First-principles data

With r2SCAN+rVV10, we obtain for a (0001) slab of T2-Al2MgC2 a VBM depth below vacuum of 4.0 eV.
With r²SCAN, we obtain for ReTiO4 [I41md, No. 109] a D_calc of 7.75 g/cc, an energy above the lowest-energy combination of other phases of 114 meV per atom, a cohesive energy E_c of 6.30 eV atom⁻¹ and a total density of states (TDOS) at E_F of 0.25 per eV per atom.
Calculations on a (0001) slab of Co3Fe2Ge [P-3m1, No. 164] with r²SCAN yield a WF of 4.6 eV.
With r²SCAN, we obtain for Mn2Ni2GaAs [P21/m] an atomic volume of 14 Å^3/atom.
Calculations on a (100) slab of Os3Bi3O11 [Pn-3, No. 201] with r²SCAN yield a surface energy per unit area of 1.1 J m-2.
With r2SCAN+rVV10, we obtain for Cu2RuS3 [P1] an atomic volume of 15 Å^3/atom.
With r2SCAN+DMFT at 600 K with a fixed double counting, paramagnetic, we obtain for Ni4CoZr [F-43m, No. 216] (double counting: fixed, bands: r2scan, kelvin: 600) an E_g (DMFT, paramagnetic) of 0.0 eV, a largest long-time local moment (z component, paramagnetic DMFT) of 1.58 μ_B and a largest equal-time local moment ⟨m_z²⟩^(1/2) from dynamical mean-field theory (DMFT) of 1.82 μ_B.
Calculations on Be2IrV [Fm-3m, No. 225] with r²SCAN yield a site magnetic moment (max.) of 1.66 μ_B, a J_s of 0.00 T, a modulus of the electron spin polarization P(E_F) of 0.00 % and a magnetic energy difference ΔE = E_other − E_FM (lowest-energy other order) of -36.9 meV per magnetic atom.
With r2SCAN+U, we obtain for Mo2O3(OH) [P1] a D_calc of 5.81 g/cc and an energy above the lowest-energy combination of other phases of 37 meV per atom.
With r2SCAN+U+rVV10, we obtain for iron dibromide [Pnma, No. 62] a site magnetic moment (max.) of 3.62 μ_B, a J_s of 0.00 T and a magnetic energy difference ΔE = E_other − E_FM (lowest-energy other order) of -20.7 meV per magnetic atom. Experiment gives FeBr2 (CdI2-type, P-3m1) an ordered moment of 4.4 μB (for Fe). Experiment gives FeBr2 (P-3m1) a saturation moment per atom of 1.416 μB (in a saturating field, 4.2 K, magnetization above the metamagnetic transition at 3.15 T).
With r2SCAN+U, we obtain for Cs4Mn3AsF15 [P21/m, No. 11] a net magnetic moment μ of 0.0 μB/atom.
Calculations on AgGeSiTe4 [P2/c] (no spin) with r2SCAN+rVV10 yield a heat of formation of -0.1 eV atom⁻¹.
Calculations on Ga2BeSiN4 [Pmn21, No. 31] with r²SCAN yield a calculated band gap of 4.1 eV.
With r2SCAN+rVV10, we obtain for a (102) slab of SnGaInGe2Te [Pmma, No. 51] a WF of 4.3 eV.
With r2SCAN+rVV10, we obtain for Bi5Ta3 [P-3m1, No. 164] an atomic volume of 29 Å^3/atom.
With r²SCAN, we obtain for FeCoLi4S4 [Pc, No. 7] a net magnetic moment μ of 0.0 μB/atom.
With HSE06, we obtain for calcium fluosilicate [Fm-3m, No. 225] a calculated band gap of 9.8 eV.
With r²SCAN, we obtain for ZrPdO3 [P-1, No. 2] a heat of formation of -2.4 eV atom⁻¹.
With BEEF-vdW against the same mixture relaxed again, we obtain for Nb8Si [C2/m, No. 12] (compare: mixture) an E(compound) − E(competing-phase mixture) in BEEF-vdW of 10 meV per atom.
Calculations on Fe2BaS4 [Fddd, No. 70] with UppASD on a fit to orders in HSE06 yield a Néel temperature used in the spin-dynamics simulation of 1006 K and a f_max of the magnon dispersion at 300 K of 39.5 THz.
With r²SCAN, we obtain for Nb2YRb3O8 [P-3m1, No. 164] an atomic volume of 19 Å^3/atom.
Calculations on TeSeO6 [R-3, No. 148] with r2SCAN+rVV10 yield a D_calc of 6.10 g/cc, an energy above the lowest-energy combination of other phases of 155 meV per atom and a cohesive energy E_c of 3.43 eV atom⁻¹.
With r2SCAN+rVV10, we obtain for TiHfSe3 [Pnma, No. 62] (NM calculation) an atomic volume of 21 Å^3/atom.
Calculations on GaAlO2H2F4 [Imma, No. 74] with HSE06 yield a heat of formation of -2.5 eV atom⁻¹.
With r2SCAN+rVV10, we obtain for MoTaRhO7 [P21/c, No. 14] a net magnetic moment μ of 0.0 μB/atom.
With r²SCAN, we obtain for Mn2V4C5 [C2/m, No. 12] a heat of formation of -0.4 eV atom⁻¹.
Calculations on dicalcium silicide [P-62m, No. 189] with r²SCAN yield a heat of formation of -0.5 eV atom⁻¹. Experiment gives Ca2Si (Pnma) a formation enthalpy of -168 kJ/mol (powder, 298 K, Knudsen effusion mass spectrometry and microbalance).
With r²SCAN, we obtain for Al8Fe4La [P1, No. 1] a site magnetic moment (max.) of 2.80 μ_B and a magnetic energy difference ΔE = E_other − E_FM (lowest-energy other order) of -12 meV per magnetic atom.
With r2SCAN+U, we obtain for h-ScMnO3 a stabilisation energy of the lowest-energy order found (collinear or non-collinear) with respect to the candidate's own magnetic order of 7.4 meV per magnetic atom, a stabilisation energy of non-collinear magnetic order at fixed crystal structure of 7.5 meV per magnetic atom, a spin-spin angle θ_ij of the nearest noncollinear pair of 120 degrees, an energy gain of noncollinear order over the lowest collinear state of 7.4 meV per magnetic atom, an energy lowering from the most stable planar or collinear to a non-coplanar spin structure of 0.0 meV per magnetic atom and a ΔE = E(FM) − E(lowest order, noncollinear included) of 69 meV per magnetic atom.
Calculations on Ru2CuOI6 [C2/m, No. 12] with r2SCAN+rVV10 yield a calculated band gap of 0.0 eV.
Calculations on AuTh5SiAs3 [Imm2, No. 44] with r2SCAN+rVV10 yield a bulk modulus B_0 of 102 GPa.
With r²SCAN, we obtain for GaCuNiSc [F-43m, No. 216] a bulk modulus B_0 of 131 GPa.